* LiNbO2 in P63/mmc, -1.5% uniaxial strain along [1-100]: DFT-HSE06 lattice constant a 2.860 Å, lattice constant c 10.43 Å, density 5.870 g/cm³, mean distance to the nearest neighbour 2.087 Å, shortest distance from Nb to its first shell of neighbours 2.106 Å, longest distance from Nb to its first shell of neighbours 2.123 Å [expt.: unstrained LiNbO2 (P63/mmc): a = 2.9, c = 10.46 Å (experimental value quoted from earlier work)]
* Ir2Pd2CoNi3Si4 in Fmm2, Fmm2 order: DFT-r2SCAN lattice constant a 6.985 Å, lattice constant b 7.008 Å, lattice constant c 12.09 Å, density 10.60 g/cm³, mean distance to the nearest neighbour 2.304 Å
* Ta11Cr in Cmmm, +2.4% biaxial strain in the (001) plane: DFT-r2SCAN lattice constant a 4.745 Å, lattice constant b 14.21 Å, lattice constant c 6.378 Å, density 15.77 g/cm³, mean distance to the nearest neighbour 2.806 Å, shortest distance from Cr to its first shell of neighbours 2.757 Å
* BaV3O8 in C2/m, ε_biax = -1% in the (001) plane: DFT-r2SCAN lattice constant a 8.653 Å, lattice constant b 5.466 Å, lattice constant c 7.595 Å, density 3.875 g/cm³, mean distance to the nearest neighbour 1.807 Å, shortest distance from V to its first shell of neighbours 1.666 Å
* Ti3MoSi4 in Pmmm, -3% biaxial strain in the (001) plane: DFT-r2SCAN lattice constant a 3.416 Å, lattice constant b 4.220 Å, lattice constant c 7.762 Å, density 5.221 g/cm³, mean distance to the nearest neighbour 2.583 Å, shortest distance from Ti to its first shell of neighbours 2.580 Å
* Ge6SiC in P3m1: DFT-r2SCAN lattice constant a 3.814 Å, lattice constant c 12.55 Å, density 4.999 g/cm³, mean distance to the nearest neighbour 2.265 Å
* BaPdZn3 in Pm-3m, at 4 GPa: DFT-r2SCAN lattice constant a 4.797 Å, density 6.617 g/cm³, mean distance to the nearest neighbour 2.597 Å, shortest distance from Zn to its first shell of neighbours 2.399 Å, longest distance from Zn to its first shell of neighbours 2.399 Å, change in volume -5.652 %
* YFeGa in P4/nmm, ε_biax = -1% in the (110) plane: DFT-r2SCAN lattice constant a 4.238 Å, lattice constant c 6.188 Å, density 6.410 g/cm³, mean distance to the nearest neighbour 2.551 Å, shortest distance from Ga to its first shell of neighbours 2.420 Å, longest distance from Ga to its first shell of neighbours 2.420 Å
* In4NSb3 in R3m, at a pressure of 6 GPa: DFT-r2SCAN lattice constant a 4.203 Å, lattice constant c 42.59 Å, density 6.411 g/cm³, mean distance to the nearest neighbour 2.519 Å, shortest distance from Sb to its first shell of neighbours 2.687 Å, longest distance from Sb to its first shell of neighbours 2.767 Å
* chalcopyrite silver aluminium selenide, ε_biax = +1% in the (001) plane: DFT-HSE06 lattice constant a 6.067 Å, lattice constant c 10.81 Å, density 4.886 g/cm³, mean distance to the nearest neighbour 2.471 Å, shortest distance from Ag to its first shell of neighbours 2.686 Å, longest distance from Ag to its first shell of neighbours 2.686 Å [expt.: unstrained AgAlSe2 (chalcopyrite, I-42d): a = 5.968, c = 10.77 Å (298 K), density = 5.07 g/cm³ (X-ray)]
* Ag4TeO4S in P213, at 5 GPa: DFT-r2SCAN lattice constant a 8.499 Å, density 7.089 g/cm³, mean distance to the nearest neighbour 1.980 Å, shortest distance from O to its first shell of neighbours 1.460 Å, longest distance from O to its first shell of neighbours 1.485 Å, change in volume -7.810 % [expt.: Ag4TeO4S (P213) at ambient pressure: a = 8.626 Å (powder X-ray diffraction)]
* D023 MnPd3, ε_biax = -4.5% in the (001) plane: DFT-r2SCAN lattice constant a 3.741 Å, lattice constant c 16.55 Å, density 10.73 g/cm³, mean distance to the nearest neighbour 2.645 Å, shortest distance from Mn to its first shell of neighbours 2.646 Å, longest distance from Mn to its first shell of neighbours 2.808 Å [expt.: unstrained MnPd3 (I4/mmm): a = 3.913, c = 15.496 Å (diffraction)]
* Rb2KRuF6 in Fm-3m: DFT-r2SCAN lattice constant a 8.941 Å, density 3.950 g/cm³, mean distance to the nearest neighbour 2.281 Å
* C2Cl4N3P in Cmcm, at a pressure of 8 GPa: r²SCAN+D3(BJ) lattice constant a 6.242 Å, lattice constant b 12.16 Å, lattice constant c 7.939 Å, density 2.633 g/cm³, mean distance to the nearest neighbour 1.544 Å, shortest distance from Cl to its first shell of neighbours 1.721 Å
* RhCo2 in Fd-3m: DFT-PBEsol lattice constant a 6.550 Å, density 10.44 g/cm³, mean distance to the nearest neighbour 2.449 Å
* BaZrO3 (barium zirconate) in I4/mcm: DFT-HSE06 lattice constant a 5.928 Å, lattice constant c 8.389 Å, density 6.231 g/cm³, mean distance to the nearest neighbour 2.260 Å, shortest distance from Zr to its first shell of neighbours 2.097 Å, longest distance from Zr to its first shell of neighbours 2.097 Å [expt.: BaZrO3 (cubic, Pm-3m): density = 6.26 g/cm³ (theoretical (X-ray) density)]